At the rev-vdW-DF2 level, NpCo2 (space group Fd-3m) (remark: doubtful: the run may have ended in a false, metastable or unconverged electronic or spin state) shows a density of states within about 0.4 eV of the Fermi level of 2.328 states/eV per atom and a largest spin moment on one atom of 0.000 μB. When it is measured, the ordered moment is 0.5 μB (powder, for Np, 5 K, polarized neutron diffraction at 60 kOe).